DFT results

Compound  Space group  System  Method  Remark  Result  lab value
SrGaGeH  P3m1  +1% biaxial strain in the (10-10) plane  GGA-PBEsol  -  energy relative to the unstrained structure 1.209 meV/atom; average in-plane normal stress (+ tensile, − compressive) 0.993 GPa  -
Si4C3Ge  Pmm2  at 8 GPa  LDA  -  volume per atom 12.2 Å^3/atom  -
NiPt$_{2}$IrSi$_{4}$  Pm, no. 6  -  GGA-PBE  doubtful: it includes the strain energy of another functional's geometry  formation energy -0.61 eV atom⁻¹  -
Sb$_{2}$S$_{3}$  -  isolated sheet, uniaxial Δa/a$_{0}$ = +4.8%, with a the shortest lattice vector  LDA  -  theoretical bandgap energy 0.26 eV  -
CuAu-I Ga$_{0.5}$Al$_{0.5}$As  -  -  GGA-PBE  -  cell parameter a 4.063 angstrom; unit cell dimension c 5.734 angstrom; density 4.325 g/cm3; avg. NN distance r$_{NN}$ 2.484 angstrom  -
Sn$_{2}$Co$_{3}$Mn$_{3}$  P4mm, no. 99  -  GGA-PBEsol  not the ground state  total magnetic moment per atom 1.35 μB per atom  -
VCdO$_{3}$  Cmcm, no. 63  Cmc2₁ starting structure  GGA-PBEsol  -  total magnetic moment per atom 0.20 μB per atom  VCdO3 (Pnma): net moment 0.2 μB/atom (roughly, at 2 K, by SQUID magnetometry, on a polycrystal)
In2AlP3  P3m1  -  HSE06@PBE  -  theoretical bandgap energy 1.94 eV  -
CoRu$_{2}$Mo  P4/mmm, no. 123  -  GGA-PBEsol  -  volume per atom 13.0 Å^3/atom  -
AlGa$_{2}$P$_{2}$As  I$\bar{4}$m2, no. 119  -  GFN1-xTB (tight binding)  -  elastic constant C$_{44}$ 45.16 GPa  -
ZnPbTe$_{2}$  -  isolated sheet, biaxial strain ε$_{∥}$ = -0.5%  revPBE+D3(BJ)  -  theoretical lowest direct bandgap 1.546 eV  -
Hf$_{2}$PbCaO$_{6}$  Amm2, no. 38  -  r²SCAN  -  cell parameter a 4.093 angstrom; b lattice parameter 8.072 angstrom; unit cell dimension c 8.186 angstrom; density 8.597 g/cm3; avg. NN distance r$_{NN}$ 2.125 angstrom  -
Li2TiGeO5  P4/nmm  at 15 GPa  HSE  -  theoretical bandgap energy 5.60 eV  -
ordered Hf$_{0.25}$Ti$_{0.75}$O$_{2}$  C2/m, no. 12  under biaxial strain of +2.4% in the (001) plane  GGA-PBE  -  energy relative to the unstrained structure 12.16 meV/atom; average in-plane normal stress (+ tensile, − compressive) 7.455 GPa  -
Co$_{2}$Ta  Fd$\bar{3}$m, no. 227  under biaxial strain of -1% in the (111) plane  LDA  -  total magnetic moment per atom 0.13 μB per atom  -
ordered Cd$_{0.5}$Zn$_{0.5}$Se  P3m1, no. 156  at 6 GPa  GGA-PBEsol  -  volume per atom 23.0 Å^3/atom  -
Zr$_{2}$Ba$_{3}$O$_{7}$  I4/mmm, no. 139  at the lattice parameters of Sr$_{3}$Zr$_{2}$O$_{7}$  WC  -  theoretical bandgap energy 3.09 eV  -
Mo$_{2}$AlCuO$_{8}$  P2, no. 3  -  rSCAN  -  theoretical lowest direct bandgap 0.714 eV  -
SnCdN$_{2}$  R3m, no. 160  at 3 GPa  GGA-PBEsol  -  volume per atom 15.2 Å^3/atom  -
ZnCoTe$_{2}$  R3m, no. 160  -  GGA-PBE  -  mean density of states in a window of roughly ±0.2 eV centred on E$_{F}$ 0.498 states/eV per atom; average v$_{F}$ 3.724 10⁵ m/s; near-E$_{F}$ spin polarization -7.77 %; highest spin moment of any atom 1.725 μB  -
Mg4ZnSe5  C2/m  -  GGA-PBEsol  -  formation energy -1.14 eV atom⁻¹  -
ZrSiO4  P-421m  -  MACE-MPA-0 (machine-learned potential)  -  volume per atom 10.5 Å^3/atom  ZrSiO4 (I41/amd): volume 10.91 Å³/atom (diffraction)
SrBaZr2O6  Fm-3m  -  GGA-PBE  -  formation energy -3.29 eV atom⁻¹  -
SnHfSi2O8  Pm  Pm order with 44% unlike pairs  MACE-MPA-0 (machine-learned potential)  -  volume per atom 10.2 Å^3/atom  -
CdI2-type MgI2  P-3m1  -  GW (G0W0@PBE)  -  theoretical lowest direct bandgap 5.429 eV  -
Cu$_{5}$Ca  P6/mmm, no. 191  -  LAK  doubtful: it includes the strain energy of another functional's geometry  formation energy -0.08 eV atom⁻¹  -
ilmenite SnMgO$_{3}$  -  -  RPBE  -  hole effective mass (harmonic mean over directions) 1.937 m0  -
ordered In₀.₅Ga₀.₂₅Al₀.₂₅O  P3̄1m  -  optB88-vdW  doubtful: it includes the strain energy of another functional's geometry  formation energy -2.03 eV atom⁻¹  -
PbCdSSe  R3m  -1.5% biaxial strain in the (0001) plane  vdW-DF-C09  -  volume per atom 23.9 Å^3/atom  -
FeCl$_{2}$  C2/m, no. 12  -  revPBE  not the ground state  highest spin moment of any atom 3.508 μB  FeCl2 (hexagonal, R-3m): ordered moment 4.4 μB (for Fe, neutron diffraction)
W$_{2}$Ni  Fm$\bar{3}$m, no. 225  -  PET-OMat-S (machine-learned potential)  without LO-TO splitting  maximum zone-center phonon frequency (no LO-TO splitting) 199 1/cm  -
ordered In$_{2}$S$_{1.5}$Se$_{1.5}$  P2/m, no. 10  -  PBE+D3(BJ)  -  modulus of rigidity (Hill average) 17.09 GPa; polycrystalline Young's modulus (Hill) 44.36 GPa; ν (Hill average) 0.298  -